r2SCAN+U run on rhombohedral Fe5O24P6V (space group R3) finished: bulk modulus = 149 GPa
r2SCAN+rVV10 run on triclinic As7Cs6RbS15Si (space group P1) finished: bulk modulus = 14 GPa
DFT-r2SCAN run on tetragonal Ni4Pd5Ti2Zn (space group P4/mmm) finished: bulk modulus = 194 GPa
DFT-r2SCAN run on rhombohedral As7Cs4Cu12O32Rb8Sb (space group R3m) finished: bulk modulus = 25 GPa
DFT-r2SCAN run on orthorhombic KS12Zr14 (space group Cmmm) finished: bulk modulus = 75 GPa
DFT-r2SCAN run on triclinic Cs11O13Sb3 (space group P-1) finished: bulk modulus = 24 GPa
DFT-r2SCAN run on tetragonal B2CsTa8Te8 (space group P4/m) finished: bulk modulus = 28 GPa
DFT-r2SCAN run on tetragonal Mg15O14 (space group P4/mmm) finished: bulk modulus = 107 GPa
DFT-r2SCAN run on rhombohedral Al5Ir2Ni5Si3 (space group R3m) finished: bulk modulus = 197 GPa
r2SCAN+rVV10 run on hexagonal GeHf3N2 (space group P63/mmc) finished: bulk modulus = 212 GPa
DFT-r2SCAN run on hexagonal CsSe6Ta3 (space group P-62m) finished: bulk modulus = 34 GPa
r2SCAN+U run on monoclinic Li2O12PbW3 (space group P2/c) finished: bulk modulus = 97 GPa
DFT-r2SCAN run on tetragonal Cu2Se4SiSr (space group I-42m) finished: bulk modulus = 52 GPa
DFT-r2SCAN run on NaTi2SnB3 (space group P-3m1) finished: bulk modulus = 102 GPa
DFT-r2SCAN run on orthorhombic NiO2Pb (space group Imma) finished: bulk modulus = 115 GPa
r2SCAN+rVV10 run on rhombohedral dicalcium nitride (space group R-3m) finished: bulk modulus = 37 GPa; vs measured: bulk modulus 48.9 GPa (powder, synchrotron XRD in a diamond anvil cell without pressure medium)
DFT-r2SCAN run on TaW2MoTcO15 (space group P-1) finished: bulk modulus = 24 GPa
DFT-r2SCAN run on hexagonal AlB4Cr (space group P6/mmm) finished: bulk modulus = 193 GPa
DFT-r2SCAN run on monoclinic ReRh3W2 (space group P2/c) finished: bulk modulus = 326 GPa
DFT-r2SCAN run on tetragonal AlCuPt2 (space group P4/mmm) finished: bulk modulus = 218 GPa
DFT-r2SCAN run on monoclinic BaP2Pt3 (space group C2/m) finished: bulk modulus = 113 GPa
DFT-r2SCAN run on Cu2Mg7Zn19Te27 (space group Imm2) finished: bulk modulus = 47 GPa
DFT-r2SCAN run on hexagonal InLuPt2 (space group P63/mmc) finished: bulk modulus = 143 GPa
DFT-r2SCAN run on La3ThO6I (space group C2/m) finished: bulk modulus = 61 GPa
DFT-r2SCAN run on monoclinic O6PbTi2 (space group C2/m) finished: bulk modulus = 160 GPa
r2SCAN+rVV10 run on Rb3BiO (space group Cm) finished: bulk modulus = 14 GPa
DFT-r2SCAN run on BeWN2 (space group P63mc) finished: bulk modulus = 308 GPa
r2SCAN+D4 run on orthorhombic germanium telluride (space group Pca21) finished: bulk modulus = 22 GPa; vs measured: GeTe (R3m): bulk modulus 49.9 GPa
DFT-r2SCAN run on triclinic FeK6Si8 (space group P-1) finished: bulk modulus = 17 GPa
r2SCAN+rVV10 run on monoclinic Al2STe2 (space group Cc) finished: bulk modulus = 29 GPa
DFT-r2SCAN run on monoclinic O8Rb3W2 (space group C2/c) finished: bulk modulus = 23 GPa
DFT-r2SCAN run on tetragonal Hf2SSb2Sc2Sr (space group I4/mmm) finished: bulk modulus = 78 GPa